formula	symmetry	theory	result	expt.
CsSbSe₂	No. 14	AM05	cell parameter a 7.848 Å; cell length b 10.193 Å; lattice constant c 7.492 Å; unit cell parameter beta 102.54 deg	-
Cu2ZnGeSe4	I-4	hybrid DFT (HSE06)	cell parameter a 5.640 Å; lattice constant c 11.136 Å	a = 5.609, c = 11.043 Å (295 K, neutron powder Rietveld refinement)